Simulation summary

## monoclinic Mg2Zn2SSeTe2 (space group Pm, monoclinic)
AM05 results
average electron effective mass: 0.16 m₀

## Bi2OS2, two-dimensional crystal
LAK results
electron affinity χ: 3.9 eV

## Co2NiSi6 (space group P-3m1), (11-20) surface, 7.5 Å film
PBEsol results
surface formation energy: 1.8 J/m²

## orthorhombic platinum silicide
PBE results
cell volume per atom: 15 A^3/atom
measured: volume 14.95 Å³/atom (diffraction)

## trigonal Bi5SbTe6 (space group P3m1, trigonal), neutral vacant Te site (site 2 of 6), 36-atom supercell, referenced to the pure elements
r²SCAN+D3(BJ) results
remark: doubtful: it includes the strain energy of another functional's geometry
ΔE_f: 1.6 eV

## triclinic Si6Ge5Sn (space group P1, triclinic), neutral vacant Si site (site 4 of 6), 24-atom supercell, referenced to the pure elements
PBE results
remark: doubtful
ΔE_f: 1.8 eV

## orthorhombic Sn3MgO4 (space group Amm2, orthorhombic), two-dimensional crystal, 1-layer-thick film
PBE+D3(BJ) results
remark: doubtful
electron affinity χ: 2.1 eV

## MnP-type NiSi (space group Pnma), (100) surface, 7.7 Å film
RPBE results
WF: 4.6 eV
measured: NiSi (Pnma): work function 4.82 eV

## WPBr (space group R3m)
PBE+D3(BJ) results
Hill shear modulus: 50.52 GPa
Young's modulus (Voigt–Reuss–Hill average): 121.6 GPa
c11: 197.4 GPa
c12: 40.72 GPa
c13: 30.10 GPa
c33: 79.07 GPa

## β-tin(110) surface (space group I4_1/amd, tetragonal), thickness t = 4.2 Å
PET-OMAD-S (machine-learned potential) results
surface formation energy: 0.6 J/m²
measured: Sn (I41/amd): mean surface energy 0.68 J/m² (at the melting point)

## tetragonal lithium boron nitride (Li3BN2) (space group P4_2/mnm, tetragonal), Ge on the B site, 1 in every 4 substituted
vdW-DF results
remark: doubtful
M_tot per cell: 0.406 Bohr magnetons
highest spin moment of any atom: 0.106 Bohr magnetons

## PbSnO2 (space group Pmm2)
rVV10 results
theoretical lowest direct band-gap energy E_dir: 1.756 eV